According to DD-RSH-CAM with spin-orbit coupling, stannite GaZn2CuSe4 [I-42m] has a theoretical energy by which the lowest direct gap exceeds the band gap with the DD-RSH-CAM functional of 0.00 eV. At the DFT (r2SCAN) level, Ti3Cu [P4/mmm] shows an E_form of 0.01 eV per atom. According to r2SCAN, at 300 K with vibrations, terbium metaborate (TbB3O6) [Pbcn] has a phonon-corrected volume V at 300 K from the r2SCAN meta-GGA of 9.88 A^3/atom. In the lab, TbB3O6 (C2/c) shows a volume of 9.72 Å³/atom (293 K, diffraction). At the r2SCAN+U level, CuAg5O8 [P-1] shows a shear modulus of 32 GPa and a Young's modulus of 84 GPa. According to DFT (r2SCAN), RuPbBa3O6 [R-3c] has an E_form of -2.19 eV per atom. At the r2SCAN+U level, Cu8Ba7K8O15 [Pm] shows a theoretical energy gap of 2.24 eV. At the Boltzmann equation in PET-OMat, on a structure that the potential relaxed and DFT didn't level, MnNiF6 [R-3] (temperature: 300) shows a wave-like tunneling fraction of κ_L at 300 K from the Boltzmann transport equation with a machine learning potential of 4.24 %, a 4-phonon scattering normalised by total scattering for heat-transporting modes at 300 K (phonon Boltzmann equation, MLFF) of 9.8 %, a Λ_50 at 300 K (phonon BTE, MLIP) of 24.6 nm, an a-axis lattice thermal conductivity at 300 K (BTE, machine-learned potential) of 5.60 W/m·K, a MLIP-based phonon thermal conductivity in the b direction at 300 K from Boltzmann transport theory of 5.60 W/m·K and a κ_ph ∥ c (300 K, BTE, ML potential) of 8.24 W/m·K. At the phonons alone in PBEsol, at 300 K level, Cu2MgGe [Cmcm] shows an electron λ_mfp(300 K) of 11.1 nm. According to DFT (r2SCAN), ordered Ba0.75Sr0.25Si [Pmm2] has an intermediate-to-maximum principal plasma frequency ratio of 0.58, a fraction of incident solar radiation absorbed by a flat surface of 60 %, a daylight transmittance at a film thickness of 10 nm of 38 %, a −ε′/ε″ (300 nm) of 0.13, a reflectance at 300 nm of 44 % and a ΔR between polarizations at 300 nm of 10 points. According to DFT (r2SCAN), half-Heusler BiNiY has a theoretical density of 8.83 g/cm3, a ΔE vs. competing phases of -3 meV/atom and an atomisation energy per atom of 4.44 eV per atom. According to DFT (r2SCAN), ReGaSi [I4mm] has a theoretical smallest direct gap of 0.79 eV. At the r2SCAN with the coupling to phonons level, ZrNb2C3 [Immm] shows a r2SCAN electronic specific heat coefficient γ, including any spin-orbit correction of 7.46 mJ/(mol K²). At the the Boltzmann equation for a metal (on r2SCAN's electron-phonon coupling, with PBEsol's spin-orbit correction) level, Ta5W4B2 [Cmmm] (spin-orbit: if heavy) shows a r2SCAN electron-phonon resistivity at 300 K, SOC-corrected where applicable of 8.58 micro-ohm cm, an intrinsic (phonon-limited) resistivity along the easy transport direction at 300 K of 6.32 micro-ohm cm, a ρ_max/ρ_min over crystal directions of 3.43, an electronic mean free path ℓ at T = 300 K from r²SCAN, with any spin–orbit coupling correction included of 17.3 nm, a r2SCAN Drude scattering time τ of electrons at 300 K, including any SOC correction of 20.3 fs and a r2SCAN resistivity of a square wire of width 8 nm at 300 K, including any spin-orbit correction of 17.1 micro-ohm cm. According to r2SCAN+rVV10, Cs3AsTe3 [P21/c] has a theoretical density of 4.44 g/cm3, a ΔE vs. competing phases of 21 meV/atom and an atomisation energy per atom of 2.77 eV per atom. At the r2SCAN+U level, MoLi4O5 [I4] shows a total magnetic moment per atom of 0.00 Bohr magnetons per atom. According to r2SCAN+U, VMnO4 [P-1] has a bulk modulus B_0 of 139 GPa. According to hybrid DFT (HSE06), ordered CsCdIn0.5Al0.5Te3 [C2/c] has a theoretical smallest direct gap of 2.26 eV and a theoretical density of 4.81 g/cm3. According to DFT (r2SCAN), Ag2SrSiSe4 [Ama2] has a shear modulus of 16 GPa and a Young's modulus of 43 GPa. At the DFT (r2SCAN) level, a (001)-oriented surface of Pd5ErAs [P4/mmm] shows a surface formation energy of 1.20 J m⁻². At the r2SCAN+rVV10 level, ScMg2S3 [P63/mmc] shows a volume of 17.6 A^3/atom. According to DFT (r2SCAN), a (11-20)-oriented surface of IrRuY2NaH12 [R3m] has a surface formation energy of 0.79 J m⁻². According to DFT (r2SCAN), CdSc3N [Pm-3m] has a theoretical density of 4.91 g/cm3, an atomisation energy per atom of 4.71 eV per atom and a DOS(E_F) of 0.155 per eV per atom. According to r2SCANh, Nb3NaO5F6 [P6322] has a static ε_r of 40.3. At the DFT (r2SCAN) level, BiSr3F4 [P4/mmm] shows a volume of 21.0 A^3/atom.